With HSE06, we obtain for rhombohedral Sr<sub>2</sub>CrOsO<sub>6</sub> (R-3, No. 148) a calculated minimum vertical gap between the valence and conduction bands of 2.90 eV.

Calculations on rhombohedral bismuth orthoborate (R3, No. 146) with HSE06 yield a calculated minimum vertical gap between the valence and conduction bands of 5.20 eV, a density ρ of 6.48 g/cm³ and an energy relative to competing phases of 41 meV atom⁻¹.

Calculations on Ca<sub>3</sub>Zn<sub>3</sub>Te<sub>2</sub>O<sub>12</sub> garnet with HSE06 yield a calculated minimum vertical gap between the valence and conduction bands of 4.23 eV and a calculated E<sub>g</sub>^SOC of 4.24 eV.

With HSE06, we obtain for cubic pyrochlore yttrium pyrogermanate a calculated minimum vertical gap between the valence and conduction bands of 5.39 eV and a density ρ of 5.97 g/cm³.

Calculations on NbS2Cl2 (C2/m) with HSE06 yield a calculated minimum vertical gap between the valence and conduction bands of 2.43 eV.

With HSE06, we obtain for orthorhombic Cs<sub>2</sub>LiAsO<sub>4</sub> (Cmc2<sub>1</sub>, No. 36) a calculated minimum vertical gap between the valence and conduction bands of 5.75 eV and a density ρ of 4.46 g/cm³.

With HSE06, we obtain for Bi2Se3 (Immm) a calculated minimum vertical gap between the valence and conduction bands of 0.75 eV. In experiments on Bi2Se3 (rhombohedral tetradymite, R-3m), the band gap is 0.22 eV (10 K, luminescence).

Calculations on NaSbTe2 (Fd-3m) with HSE06 yield a calculated minimum vertical gap between the valence and conduction bands of 1.53 eV. Experiment gives NaSbTe2 (alloy, Fm-3m) a band gap of 0.47 eV.

Calculations on BeGa2Te4 (I-4) with HSE06 yield a calculated minimum vertical gap between the valence and conduction bands of 1.89 eV.

With HSE06, we obtain for rhombohedral AgTi<sub>2</sub>(AsO<sub>4</sub>)<sub>3</sub> (R-3c, No. 167) a calculated minimum vertical gap between the valence and conduction bands of 3.56 eV.

With HSE06, we obtain for Tl3GaF6 (Fm-3m) a calculated minimum vertical gap between the valence and conduction bands of 4.25 eV.

Calculations on 1T-zirconium(IV) sulfide (P-3m1, No. 164) with HSE06 yield a calculated minimum vertical gap between the valence and conduction bands of 2.39 eV.